compound & space group & system & observed & theory & remark & result \\
\hline
TiPtAu$_{7}$ & #44 & - & - & r²SCAN & - & density of states within about 0.4 eV of the Fermi level 0.614 states/eV per atom; energy of mixing from TiPt8 and TiAu8 in the I4/mmm structure 15.69 meV/atom \\
CrMnSe$_{4}$ & #10 & sheet, 2 layers & - & HSE06 & - & calculated band gap 0.00 eV \\
MgHfSb(001) & #129 & 14.7 Å film & - & HSE06 & - & calculated band gap 0.00 eV \\
SiBi$_{3}$O$_{7}$ & #173 & neutral vacant Si site, 44-atom cell, from the pure elements & - & LDA & doubtful: it includes the strain energy of another functional's geometry & defect formation energy 12.05 eV \\
ordered Cd$_{0.375}$Hg$_{0.375}$Zn$_{0.25}$Se & #35 & neutral vacant Hg site (site 1 of 2), 32-atom cell, from the pure elements & - & PBEsol & - & defect formation energy 2.19 eV \\
KAg$_{3}$ZrSe$_{4}$ & #215 & S on the Se site, 1 in 16 & - & optB86b-vdW & doubtful: it includes the strain energy of another functional's geometry & substitution energy -0.44 eV \\
BaGeOsO$_{6}$ & #149 & neutral Ge self-interstitial, 27-atom cell & - & r²SCAN & - & largest shift of a host atom 0.511 Å \\
Zn2NBr & Pna21 & (100) surface, 6.2 Å film & bulk Zn2NBr (Pna21): band gap = 3.28 eV & HISS+SOC & - & calculated band gap 3.89 eV \\